DFT results

According to HSE06, hexagonal SiSn (P6₃mc) (-1.5% biaxial strain in the (0001) plane) has a lowest ω_opt(Γ) (< 0 if imaginary) of 38.08 cm-1.

According to HSE06+D3, trigonal HfRuI₆ (P3̄1m) (+1.5% biaxial strain in the (0001) plane) has a lowest ω_opt(Γ) (< 0 if imaginary) of -32.75 cm-1.

At the MACE-MPA-0 (machine-learned potential) level, trigonal Si₅C (P3m1) shows a lowest ω_opt(Γ) (< 0 if imaginary) of 96.88 cm-1.

At the PBEsol level, orthorhombic HfSnO₄ (Cmmm) (-4.5% biaxial strain in the (001) plane) shows a lowest ω_opt(Γ) (< 0 if imaginary) of -45.73 cm-1.

According to HSE06, cubic CeO₂ has a lowest ω_opt(Γ) (< 0 if imaginary) of 270.2 cm-1.

At the PBEsol level, trigonal Ca₂GeTe₃ (P3̄m1) shows a lowest ω_opt(Γ) (< 0 if imaginary) of 63.40 cm-1, a mean κ_lat (T = 300 K) of 2.817 W/mK, a lattice thermal conductivity perpendicular to the c axis at 300 K of 2.858 W/mK, a κL,c(300 K) of 2.734 W/mK and a mean κ_lat of the monoisotopic crystal at T = 300 K of 2.863 W/mK.

According to r2SCAN, monoclinic VBiO₅ (C2/c) (+0.75% biaxial strain in the (001) plane) has a lowest ω_opt(Γ) (< 0 if imaginary) of 35.41 cm-1, a mean clamped-ion dielectric constant of 4.592 and an isotropically averaged refractive index n(λ → ∞) of 2.143.

According to r2SCAN, orthorhombic GeO₂ (Pna2₁) (-1% uniaxial strain along [100]) has a lowest ω_opt(Γ) (< 0 if imaginary) of 86.75 cm-1, a mean clamped-ion dielectric constant of 2.697 and an isotropically averaged refractive index n(λ → ∞) of 1.642. As measured, unstrained GeO2 (P42/mnm) has an electronic permittivity of 4.1 (in the basal plane). As measured, unstrained GeO2 (quartz, P3121) has a refractive index of 1.735.

According to PBEsol, tetragonal zircon BiVO₄ (I4₁/amd) (+3% uniaxial strain along [001]) has a lowest ω_opt(Γ) (< 0 if imaginary) of 53.41 cm-1, a mean κ_lat (T = 300 K) of 1.580 W/mK, a lattice thermal conductivity perpendicular to the c axis at 300 K of 1.454 W/mK, a κL,c(300 K) of 1.831 W/mK and a mean κ_lat of the monoisotopic crystal at T = 300 K of 1.580 W/mK. In the lab, unstrained BiVO4 (C2/c) shows a thermal conductivity of 1.74 W/(m K) (polycrystal, 96% dense, 295 K, laser flash diffusivity with DSC heat capacity).

According to r2SCAN, cubic Ca₂AuPd (Fm3̄m) has a lowest ω_opt(Γ) (< 0 if imaginary) of 54.65 cm-1.

According to BLYP+U, orthorhombic KTiF₅ (Immm) has a lowest ω_opt(Γ) (< 0 if imaginary) of 39.22 cm-1, a mean clamped-ion dielectric constant of 2.019 and an isotropically averaged refractive index n(λ → ∞) of 1.421.

At the SevenNet-0 (machine-learned potential) level, ZrRu3B (Pm-3m) shows a lowest ω_opt(Γ) (< 0 if imaginary) of 95.31 cm-1.